DFT results

According to MS-PBEl, Mo₄Ti₃ (space group I4/mmm) (+0.8% (001) biaxial strain) has a DOS within ~0.2 eV of EF of 1.045 states/eV per atom.
At the DFT (PBEsol) level, AlCuNiTi (space group P-3m1) shows a DOS within ~0.2 eV of EF of 0.530 states/eV per atom, an isotropic shear modulus μ (Hill approximation) of 78.20 GPa, a Young's modulus E in the Hill approximation of 201.0 GPa, a single-crystal elastic constant C11 of 282.9 GPa, a single-crystal elastic constant C12 of 102.5 GPa and a single-crystal elastic constant C13 of 85.80 GPa.
At the PBEsol+SOC level, CoGeSr₂ (space group R3m) (+2% [0001] uniaxial strain, lateral dimensions fixed) shows a DOS within ~0.2 eV of EF of 1.020 states/eV per atom, a strain energy of 1.327 meV/atom and a uniaxial stress (tension positive) of 0.713 GPa.
At the HISS level, SbCl5 (space group P21/c) (at 3 GPa) (remark: doubtful) shows a me* of 2.18 m_0.
According to rVV10, C₁₄H₂₄Ge₂ (space group C2/m) has a calculated VBM–CBM gap of 4.4 eV.
At the r2SCAN meta-GGA level, GePt₄Te₅ (space group R-3m) (+2.4% (11-20) biaxial strain) shows a DOS within ~0.2 eV of EF of 0.475 states/eV per atom, a strain energy of 12.37 meV/atom and an average of the two in-plane principal stresses (tension taken as positive) of 3.568 GPa.
At the r2SCAN+D4 level, As₄S₅ (space group P2₁/m) (remark: doubtful: it includes the strain energy of another functional's geometry) shows a formation energy from the elements of -0.2 eV atom⁻¹.
According to MS0, BiSe₄Ta (space group C2/m) has a DOS within ~0.2 eV of EF of 0.141 states/eV per atom.
According to DFT (PBEsol), Ca₃CdS₃Se₃Zn₂ (space group Cm) has a mean atomic volume of 26 A^3/atom.
According to DFT (PBEsol), Hg₃Mg₃Se₄Te₂ (space group P3m1) (under 3 GPa) has a calculated VBM–CBM gap of 0.0 eV.
At the r2SCAN meta-GGA level, reidite (O₄SiZr) (under 16 GPa) shows a strong-absorption edge at α = 10 × 10⁴ cm⁻¹ of 5.188 eV, a reflectivity R(λ = 589 nm) of 12.02 %, an optical constant n at 589 nm of 2.061, a 589 nm extinction coefficient of 0.000, an optical constant n at 193 nm of 2.618 and a 193 nm extinction coefficient of 0.206. As measured, O4SiZr (zircon, I41/amd) at ambient pressure has a refractive index of 1.923 (white light).
According to GFN1-xTB (tight binding), As₅Ga₆P (space group C2) has an isotropic shear modulus μ (Hill approximation) of 29.76 GPa, a Young's modulus E in the Hill approximation of 76.28 GPa, a ν (Hill average) of 0.281, an empirical Vickers hardness estimate of 4.494 GPa, an aggregate compressional wave velocity VP of 4.515 km s⁻¹ and a shear sound speed (polycrystalline) of 2.490 km s⁻¹.
At the SevenNet-0 (machine-learned potential) level, BaHf₂O₇Zr (space group C2) (remark: without LO-TO splitting) shows a top zone-centre optical mode of 709 cm⁻¹.
At the HSE06 hybrid DFT level, Cs2NpI6 (space group Fm-3m) shows a largest local magnetic moment (spin contribution) of 3.230 Bohr magnetons.
At the r2SCAN meta-GGA level, NiRh₆V₅ (space group Immm) (under uniaxial strain of -1% in the [100] direction) shows an a of 3.817 Å, a cell parameter along the b axis of 7.181 Å, a lattice constant c of 11.49 Å, a mass density of 9.812 g/cm^3, a ⟨dNN⟩ of 2.578 Å and a min. Ni–1NN distance of 2.574 Å.
According to rVV10, C₃₄H₁₆ (space group P2₁/c) has a direction-averaged hole mass mh (harmonic mean) of 2.541 m_0.
According to GLLB-SC, GaAl7P2As6 (space group Pm) (-1% biaxial strain in the (100) plane) has a calculated VBM–CBM gap of 2.3 eV.
According to WC, C₄SnTa₂Ti (space group R3m) has a calculated VBM–CBM gap of 0.0 eV.
At the r2SCAN+D3(BJ) level, F₂GeO₆P₂ (space group P-3) shows a mass density of 3.436 g/cm^3, a ⟨dNN⟩ of 1.548 Å, an a of 4.803 Å, a lattice constant c of 6.498 Å and a mean Ge-site bond distance (CN = 6) of 1.864 Å.
According to DFT (PBEsol), NbIr2 (space group P6/mmm) has a mean atomic volume of 15 A^3/atom.
According to DFT (PBEsol), InFeB2O6 (space group R-3) (spins parallel) has an a of 4.752 Å, a lattice constant c of 14.91 Å, a mass density of 4.924 g/cm^3 and a ⟨dNN⟩ of 1.526 Å.
According to HSE06 hybrid DFT, NpCl3 (space group P63/m) has a mean atomic volume of 26 A^3/atom. As measured, NpCl3 (P63/m) has a volume of 25.36 Å³/atom (diffraction).
According to r2SCAN meta-GGA, Co2Pd6Ni (space group Fmmm) (+1.5% biaxial strain in the (001) plane) has a total magnetic moment per atom of 0.8 Bohr magnetons per atom.
According to DFT (PBEsol), SSe₅Sn₅ (space group Cm) has a DOS within ~0.4 eV of EF of 0.394 states/eV per atom.
According to DFT (PBEsol), Co₆CuTa (space group P4/mmm) (+3% [001] uniaxial strain, lateral dimensions fixed) has a DOS within ~0.2 eV of EF of 1.086 states/eV per atom, a spin polarization ratio near the Fermi energy of -84.96 %, a largest local magnetic moment (spin contribution) of 1.703 Bohr magnetons and a uniaxial stress (tension positive) of 9.083 GPa.
At the HSE06 hybrid DFT level, FrK₂NbO₄ (space group I-42m) (strained +1.5% in shear between [110] and [001]) shows a calculated VBM–CBM gap of 5.1 eV.
According to vdW-DF-C09, GeNi₇ (space group Fm-3m) has a DOS within ~0.2 eV of EF of 1.353 states/eV per atom, a spin polarization ratio near the Fermi energy of -60.87 % and a largest local magnetic moment (spin contribution) of 0.518 Bohr magnetons.
According to HSE06 hybrid DFT, YTiPd6 (space group Pmm2) has a DOS within ~0.2 eV of EF of 0.285 states/eV per atom.
According to PBEsol+D3(BJ), Br₂NaO₄Sb₃ (space group Amm2) has a mean atomic volume of 17 A^3/atom.
According to r2SCAN meta-GGA, Cu2SnSTe2 (space group P3m1) has a calculated VBM–CBM gap of 0.0 eV.
At the mTASK level, C₂₆H₂₆S₂ (space group P-1) (under 3 GPa) (remark: doubtful) shows a me* of 2.98 m_0.
According to GAM, C₅H₉Br₄Hg₂NO₂ (space group P1) (constrained to the C₅H₉Cl₄Hg₂NO₂ lattice) has a me* of 0.72 m_0.